Simulation summary

| formula | symmetry | system | experiment | theory | remark | volume [Å³/atom] |
|---|---|---|---|---|---|---|
| Li2MgSiS4 | I-4 | -2% biaxial strain in the (001) plane | - | DFT (PBEsol) | - | 19.7 |
| PbTi2SnO6 | Amm2 | uniaxial strain ∥ [100]: -1% | - | DFT (PBEsol) | - | 13.1 |
| CoPt3GeSi3 | Pm | biaxial ε_∥ = -1.6%, (010) plane | - | MACE-MPA-0 (machine-learned potential) | - | 14.6 |
| Na2OsCl6 | R-3 | - | - | rVV10 | - | 23.4 |
| Mo4PtNi | P2/m | - | - | DFT (PBEsol) | - | 14.4 |
| MgLa2Cu3Al4 | P-4m2 | biaxial ε_∥ = -1.2%, (100) plane | - | DFT (PBEsol) | - | 19.2 |
| WSSe | P3m1 | biaxial ε_∥ = -0.75%, (0001) plane | - | HSE06+D3 | - | 18.9 |
| FeGa | Pm-3m | - | FeGa (R-3m): volume = 13.33 Å³/atom (diffraction) | PET-OMat-S (machine-learned potential) | - | 12.1 |
| PN2F5 | P1 | - | - | r2SCAN+D4 | - | 15.0 |
| BiCoO3 (bismuth cobaltite) | R3m | - | - | DFT (PBEsol) | doubtful | 11.2 |
| Ba6HfTi3O14 | Amm2 | - | - | r2SCAN meta-GGA | - | 14.6 |
| Zr2CoSi2 | C2/m | - | - | r2SCAN meta-GGA | - | 15.9 |